| compound | symmetry | experiment | functional | remark | result |
|---|---|---|---|---|---|
| C15 LuFe2 | - | - | r2SCAN | - | formation energy 0.0 eV/atom |
| cubic CdF2 | - | bulk modulus = 106 GPa | AM05 | - | bulk modulus 102 GPa |
| uranium silicide (USi3) | Pm-3m | a = 4.04 Å (Cu3Au type) | AM05 | - | lattice constant a 3.969 Å |
| V2AlC MAX phase | - | a = 2.91, c = 13.19 Å (MAX phase) | OFR2 | - | lattice constant a 2.882 Å; lattice constant c 13.073 Å |
| B1 FeO | - | volume = 10.12 Å³/atom (298 K, diffraction) | r2SCAN+U, at 300 K with vibrations | - | volume 11 Å³/atom |
| CaBi2 | Cmcm | Debye temperature = 157 K (orthorhombic ZrSi2 type, single crystal, calorimetric, low-temperature specific heat in 500 Oe) | PBE | - | longitudinal speed of sound 2.78 km/s; transverse speed of sound 1.49 km/s; Debye temperature 155 K |
| NaCl-type BaSe | - | highest zone-centre phonon = 100 cm⁻¹ (infrared reflection TO mode) | rVV10 | without LO-TO splitting | highest zone-center phonon 108 cm-1 |
| cubic SrTiO3 | Pm-3m | shear modulus = 116.78 GPa (perovskite, cubic, 298 K, Hill average of single-crystal constants, ultrasonic pulse), Young's modulus = 285 GPa, Poisson's ratio = 0.236, C11 = 315 GPa (cubic perovskite, single crystal, 300 K, resonant ultrasound spectroscopy), C12 = 102 GPa (cubic perovskite, single crystal, 300 K, resonant ultrasound spectroscopy) | RPBE | - | isotropic shear modulus 102 GPa; isotropic Young's modulus 251 GPa; isotropic Poisson's ratio 0.233; elastic constant C11 285 GPa; elastic constant C12 92.5 GPa; elastic constant C13 92.5 GPa |